DFT results

Task: estimate the DFT (r2SCAN) result for Si2GeO6 (C222, #21) (remark: doubtful: it includes the strain energy of another functional's geometry).
Answer: energy of mixing from SiO2 and GeO2 in the P6222 structure 3.434 meV/atom

Task: estimate the SCC-DFTB (tight binding) result for the (001) facet of Ag (silver) (12.2 Å film).
Answer: density of states within about 0.2 eV of the Fermi level 0.326 states/eV per atom

Task: estimate the LAK result for Hf6ZrMoN4 (Imm2, #44) (remark: doubtful: it includes the strain energy of another functional's geometry).
Answer: energy of mixing from Hf3ZrN2 and Hf3MoN2 in the Amm2 structure 8.040 meV/atom

Task: estimate the DFT-PBE result for the (100) facet of PdNi2 (Immm, #71) (5.3 Å film).
Answer: density of states within about 0.2 eV of the Fermi level 1.905 states/eV per atom, spin polarisation near the Fermi level -83.01 % and largest spin moment on one atom 0.836 μB

Task: estimate the DFT-PBEsol result for the V_{Te}^× defect in BaSrMgTeO6 (F-43m, #216) (40-atom cell).
Answer: net spin moment of the cell 6.002 μB and largest spin moment on one atom 0.684 μB

Q: What does DFT-PBEsol give for the Ga_{i}^× defect in ordered GaP0.25As0.75 (Pmm2, #25) (32-atom cell)?
A: The largest shift of a host atom is 0.186 Å.

Q: What does DFT-PBEsol give for the (010) facet of Hf4CN3 (C2/m, #12) (4.8 Å film)?
A: The density of states within about 0.2 eV of the Fermi level is 0.541 states/eV per atom.

Task: estimate the DFT-PBEsol result for Sc2InN3 (P2_1/m, #11).
Answer: lattice constant a 5.527 Å, lattice constant b 3.222 Å and lattice constant c 7.855 Å

Task: estimate the vdW-DF2 result for VNbO5 (Pmc2_1, #26) (remark: doubtful: it relaxed to a cell whose proportions differ from the given one's by over 8%).
Answer: volume 15.8 Å³ per atom

Q: What does HSE06@PBE give for InAl6P5As2 (Imm2, #44)?
A: The calculated widest gap near the Fermi level is 1.869 eV and the calculated gap between filled and empty levels is 1.869 eV.

Q: What does DFT (r2SCAN) give for a 2D form of GeCrTe3?
A: The ionization potential is 5.22 eV.

Q: What does DFT-PBEsol give for the I_{Te} defect in ordered CdS0.6Se0.2Te0.2 (R3m, #160) (1 in 4)?
A: The lattice constant a is 4.251 Å, the lattice constant c is 52.55 Å, the mean distance from the doped site to its 4 nearest neighbours is 2.973 Å and the change in volume per atom is 1.152 %.

Task: estimate the PET-OMat-S (machine-learned potential) result for the V_{Ga}^× defect in ordered Al0.25Ga0.75As (Pm-3m, #221) (32-atom cell, from the pure elements).
Answer: formation energy 0.81 eV

Task: estimate the DFT-PBEsol result for Ti3Zn3N (Fd-3m).
Answer: lattice constant a 11.34 Å

Q: What does DFT-PBE give for a neutral Mn-on-Co antisite (12-fold site) in Mn2Co21B6 (Fm-3m) (29-atom cell)?
A: The mean outward shift of the defect site's first shell of neighbours is 0.027 Å and the largest shift of a host atom is 0.027 Å.

Task: estimate the DFT-PBEsol result for zinc-blende ScN (F-43m).
Answer: mean electronic relative permittivity 6.707
When ScN (Fm-3m) is measured, the electronic permittivity is 8.3 (film, spectroscopic ellipsometry).